First-principles data

Ag2SiS3 (No. 9)
functional: PBEsol
lattice parameter a: 6.553 Å
length of lattice vector b: 12.05 Å
c-axis lattice parameter: 6.446 Å
calculated density: 4.603 g/cc
average nearest-neighbor distance ⟨d_NN⟩: 2.235 Å
lattice parameter β (conventional cell): 105.3 °
measured: Ag2SiS3 (monoclinic, P21/c): density = 4.3988 g/cm³ (calculated from X-ray cell)

CaPt2Sn (No. 123)
functional: HSE06
θ_D from the mean sound velocity: 180.4 K

Mg2ZnO3 (Immm), +3.6% shear strain between [010] and [100]
functional: LMBJ
computed direct gap E_g,dir: 5.628 eV

BaAlGaTe4 (No. 111)
functional: PBEsol
computed direct gap E_g,dir: 0.765 eV

PbBi2S4 (No. 166)
functional: GAM
m_e*: 0.27 m0

AuAsO4 (C2/c)
functional: PBEsol
remark: doubtful: it relaxed to a cell whose proportions differ from the given one's by over 8%
wavenumber of the lowest-lying optical phonon at the Brillouin zone centre (negative if imaginary): 79.05 1/cm
κ_l,avg (300 K): 8.302 W m⁻¹ K⁻¹
isotopically pure lattice thermal conductivity κ_pure at 300 K, averaged over x, y and z: 8.305 W m⁻¹ K⁻¹

Cd4SnSiO8 (No. 216)
functional: r2SCAN
m_e*: 0.23 m0

MgRuGa (No. 47)
functional: SevenNet-l3i5 (machine-learned potential)
remark: without LO-TO splitting
top zone-centre optical mode: 236 1/cm

Sc4Ga3N7 (No. 160), constrained to the Sc4In3N7 lattice
functional: r2SCAN
wavenumber of the lowest-lying optical phonon at the Brillouin zone centre (negative if imaginary): -234.0 1/cm
average ε_∞: 9.338
mean long-wavelength refractive index: 3.056

skutterudite CoSb3
functional: r2SCAN
mean atomic volume: 23.2 Å³ per atom
measured: volume = 23.69 Å³/atom (diffraction)

Sr2ZrTiO6 (No. 12), ε_biax = +1.6% in the (001) plane
functional: rigid-ion Morse (force field)
E_strain: 6.297 meV/atom
avg. in-plane stress (+ = tension): 4.753 GPa

TaW2Mo3 (No. 123)
functional: HSE06
computed band-gap energy: 0.00 eV